Calculated properties

Ge3Si3N8 [P-6], -2% biaxial strain in the (0001) plane by HSE06@PBE -> theoretical electronic band gap 4.9 eV
BiSb5Se3Te6, two-dimensional crystal, +1.5% uniaxial strain along a shortest lattice vector, other dimensions held by revPBE+D3(BJ) -> theoretical electronic band gap 0.6 eV
Ge4S2SeTe [Pm], +1% biaxial strain in the (001) plane by DFT (LDA) -> average volume per atom 22 Å³ per atom
orthorhombic MgGeSb2 [Pna2_1] by DFT-PBEsol -> average volume per atom 31 Å³ per atom
CsCl-type CsBr, +2.4% biaxial strain in the (110) plane by DFT-PBEsol -> lowest optical phonon frequency at Γ (imaginary shown as negative) 54.10 cm^-1, relative permittivity εr (electronic contribution, averaged over directions) 3.117 [lab value: unstrained CsBr (CsCl type, Pm-3m): electronic permittivity = 2.8 (infrared reflectivity oscillator fit)]
orthorhombic Al4NSb3 [Cmmm] by PW91 (remark: doubtful) -> electronic density of states near the Fermi level (within about 0.2 eV) 0.381 states/eV per atom
rhombohedral ScIn3O6 [R3] by PW91 -> average electron effective mass 0.26 m_e
monoclinic GaAlAs2 [Cm], P3m1 order by DFT-HSE06 -> theoretical electronic band gap 1.4 eV
orthorhombic CdSn2ZnO4 [Imm2] by rev-vdW-DF2 (remark: doubtful) -> harmonic mean of the directional hole effective masses 0.781 m_e
orthorhombic ScInAlN3 [Imm2] by DFT-r2SCAN -> average volume per atom 11 Å³ per atom
trigonal AuCu2Bi3 [P-3m1] by LDA (VWN) -> electronic density of states near the Fermi level (within about 0.4 eV) 0.435 states/eV per atom
rhombohedral GaAl3O6 [R-3] by SCAN (remark: doubtful: it includes the strain energy of another functional's geometry) -> ΔE relative to the R3 configuration 3.183 meV atom⁻¹
WMo3N4 [P63mc], +2% biaxial strain in the (0001) plane by PET-MAD-S 1.6 (machine-learned potential) -> average volume per atom 10 Å³ per atom
tetragonal Pt6PbSb [P4/mmm], +0.75% uniaxial strain along [110] by PET-OMat-S (machine-learned potential) -> strain energy per atom 0.199 meV atom⁻¹, tension-positive uniaxial stress 0.427 GPa
MoVS3Se [P3m1] by DFT (LDA) -> theoretical electronic band gap 0.0 eV
monoclinic Mo2PtNi [P2/m] by DFT-PBE -> average volume per atom 15 Å³ per atom
GaAl2N2P [P21], on the lattice of GaAl2N2As by vdW-DF-cx -> average electron effective mass 0.21 m_e
orthorhombic HfGeSi [Fdd2] by PET-MAD-S 1.6 (machine-learned potential) -> G_Hill 82.81 GPa, modulus of elasticity (Hill average) 201.1 GPa, νH 0.214, polycrystalline P-wave velocity 4.983 km s⁻¹, aggregate shear-wave velocity VS 3.005 km s⁻¹, elastic Debye temperature θD 385.8 K
rhombohedral CuZnSi2O6 [R3] by DFT-PBEsol -> electronic density of states near the Fermi level (within about 0.2 eV) 0.341 states/eV per atom, spin polarization near EF -99.88 %, maximum local spin moment 0.619 μB
trigonal Ge2Si3C5 [P3m1] by DFT-HSE06 -> theoretical direct band gap 4.210 eV
orthorhombic InAlPSb [Pmm2], +1.5% shear strain between [010] and [100] by LAK -> strain energy per atom 0.431 meV atom⁻¹, τ 0.327 GPa
cubic SrVO3 [Pm-3m], -2.4% biaxial strain in the (110) plane by DFT-PBEsol -> theoretical electronic band gap 0.0 eV
rutile-type NiF2, +2% biaxial strain in the (001) plane by DFT (LDA) (remark: doubtful) -> average volume per atom 10 Å³ per atom [lab value: unstrained NiF2 (P42/mnm): volume = 11.12 Å³/atom (diffraction)]
trigonal Ta2V2CN3 [P3m1] by MACE-MPA-0 (machine-learned potential) -> c44 104.6 GPa
HfZrVSe6, sheet by DFT-PBE -> electronic density of states near the Fermi level (within about 0.2 eV) 0.537 states/eV per atom, spin polarization near EF 84.38 %, maximum local spin moment 1.255 μB
monoclinic MgCd2ZnO4 [Pm], +5.4% shear strain between [100] and [010] by MACE-MPA-0 (machine-learned potential) -> strain energy per atom 3.385 meV atom⁻¹, τ 1.392 GPa
tetragonal WNb3 [P4/mmm], +0.8% biaxial strain in the (100) plane by PW91 -> theoretical electronic band gap 0.0 eV
orthorhombic InAlAsSb [Pmm2] by vdW-DF-cx -> lowest optical phonon frequency at Γ (imaginary shown as negative) 52.97 cm^-1
hexagonal Hf3CN2 [P6_322], +2.4% biaxial strain in the (0001) plane by DFT-PBE -> electronic density of states near the Fermi level (within about 0.4 eV) 0.295 states/eV per atom
SnCdSe2, two-dimensional crystal, +3% uniaxial strain along a shortest lattice vector, other dimensions held by DFT-r2SCAN -> theoretical direct band gap 1.835 eV
cubic IrInAs [F-43m] by TPSS -> theoretical electronic band gap 0.0 eV
orthorhombic SbB3N4 [Pmm2], on the lattice of AlB3N4 by PBE+D3(BJ) -> nearest-neighbor distance averaged over all atoms 1.489 Å, mean distance between the antimony site and the 3 closest atoms 1.823 Å